Simulation summary

Q: What does AM05 give for β-SrCN2?
A: The volume is 17.1 Å^3/atom.
When it is measured, the volume is 17.12 Å³/atom (293 K, diffraction).